* InIr2Nb2 [P4/mbm]: DFT-r2SCAN average volume per atom 17.5 Å^3/atom
* GaHf2Ni4Zn [P-3m1], +0.8% uniaxial strain along [1-100]: PET-OMat-S (machine-learned potential) average volume per atom 14.4 Å^3/atom
* SrAg2SnS3Se [P1], +1.5% uniaxial strain along [010]: DFT-PBEsol average volume per atom 23.9 Å^3/atom
* AuPdTi [I4mm], -2% uniaxial strain along [110]: SevenNet-l3i5 (machine-learned potential) average volume per atom 16.3 Å^3/atom
* BrH [I4mm]: DFT (LDA) average volume per atom 19.5 Å^3/atom; vs experiment: BrH (Cmc21): volume 23.36 Å³/atom (diffraction)
* NiV [Pm-3m]: DFT-PBEsol average volume per atom 11.9 Å^3/atom
* Au2I4KTl [I222]: DFT-PBEsol average volume per atom 36.5 Å^3/atom
* Pt6PbAl [P4/mmm]: SCAN average volume per atom 15.5 Å^3/atom
* Mo2V3 [R-3m]: DFT-r2SCAN average volume per atom 14.2 Å^3/atom
* Ta2MoO8 [Cmm2], at 5 GPa: DFT-r2SCAN average volume per atom 13.5 Å^3/atom
* La2CdSi2 [C2/m]: DFT-r2SCAN average volume per atom 25.3 Å^3/atom
* MgPb5Se2Te4 [P3m1]: PET-OMat-S (machine-learned potential) average volume per atom 39.8 Å^3/atom
* Cd3Mg3Se5Te [P3m1]: DFT-PBEsol average volume per atom 28.1 Å^3/atom
* Al2CrGe [I4/mmm], at 10 GPa: DFT-PBEsol average volume per atom 13.2 Å^3/atom
* C4H8CuN2O4 [P2_1/c], at 4 GPa: HSE06+D3 average volume per atom 7.2 Å^3/atom; vs experiment: C4H8CuN2O4 (P21/c) at ambient pressure: volume 8.43 Å³/atom (298 K, diffraction)
* Ba4Fe [Pm-3m]: DFT (LDA) (remark: doubtful) average volume per atom 38.1 Å^3/atom